First-principles data

Calculations on H substituting for F (2-fold site) in BaYF5 (space group C2/c) (1 in 20) with HSE12 yield a theoretical largest energy gap near the Fermi level of 7.147 eV and a theoretical highest occupied to lowest unoccupied eigenvalue gap of 7.147 eV. Calculations on a molybdenum-for-lanthanum substitution (MoLa) (site 1 of 2) in triclinic La2W2O9 (1/4 substitution) with DSH yield a theoretical largest energy gap near the Fermi level of 3.643 eV, a theoretical highest occupied to lowest unoccupied eigenvalue gap of 3.643 eV, a net spin magnetic moment per cell of 3 μB and a max. atomic spin moment m_s of 1.830 μB. Calculations on Ca substituting for La in Ba2LaTaO6 (space group R-3) (1 in 4) with HSE06 hybrid DFT yield a theoretical largest energy gap near the Fermi level of 4.654 eV, a theoretical highest occupied to lowest unoccupied eigenvalue gap of 0.449 eV, a net spin magnetic moment per cell of 1 μB and a max. atomic spin moment m_s of 0.165 μB. With r2SCAN meta-GGA, we obtain for a neutral oxygen monovacancy (VO) (site 1 of 4) in monoclinic BaThP2O8 (space group C2/c) (supercell of 48 atoms) a theoretical largest energy gap near the Fermi level of 4.095 eV and a theoretical highest occupied to lowest unoccupied eigenvalue gap of 4.095 eV. Calculations on cubic PbPo (space group Fm-3m) with r2SCAN meta-GGA yield a theoretical largest energy gap near the Fermi level of 0.641 eV and a theoretical highest occupied to lowest unoccupied eigenvalue gap of 0.641 eV. With HSE06 hybrid DFT, we obtain for P substituting for Se (site 1 of 2) in epsilon-InSe (space group P-6m2) (1 in 16) a theoretical largest energy gap near the Fermi level of 0.634 eV and a theoretical highest occupied to lowest unoccupied eigenvalue gap of 0.000 eV. Experimentally, undoped InSe (P-6m2) has a band gap of 1.31 eV (4 K, near-band-edge photoluminescence peak). Calculations on monoclinic Zn4SSe2Te (space group Cm) with vdW-DF3-opt1 yield a theoretical largest energy gap near the Fermi level of 0.858 eV and a theoretical highest occupied to lowest unoccupied eigenvalue gap of 0.858 eV. Calculations on a neutral antimony monovacancy (VSb) (8-fold site) in tetragonal Zr3Pt4Sb4 (space group I-42m) (supercell of 33 atoms) with DD-RSH-CAM (remark: doubtful) yield a theoretical largest energy gap near the Fermi level of 0.310 eV, a theoretical highest occupied to lowest unoccupied eigenvalue gap of 0.000 eV, a net spin magnetic moment per cell of 0.500 μB and a max. atomic spin moment m_s of 0.050 μB. Calculations on monoclinic PNO (space group Cc) with BLYP yield a theoretical largest energy gap near the Fermi level of 5.241 eV and a theoretical highest occupied to lowest unoccupied eigenvalue gap of 5.241 eV. Calculations on orthorhombic Rb2ZnGe (space group Cmcm) with HSE06 hybrid DFT yield a theoretical largest energy gap near the Fermi level of 0.764 eV and a theoretical highest occupied to lowest unoccupied eigenvalue gap of 0.764 eV. With DD-PBE0, we obtain for a neutral lead monovacancy (VPb) (site 3 of 3) in tetragonal Pb6CdTe7 (space group I4/mmm) (supercell of 28 atoms) (remark: doubtful) a theoretical largest energy gap near the Fermi level of 0.603 eV, a net spin magnetic moment per cell of 0.251 μB and a max. atomic spin moment m_s of 0.096 μB. With HSE06 hybrid DFT, we obtain for orthorhombic Cs2GeP2 (space group Ibam) a theoretical largest energy gap near the Fermi level of 1.955 eV and a theoretical highest occupied to lowest unoccupied eigenvalue gap of 1.955 eV.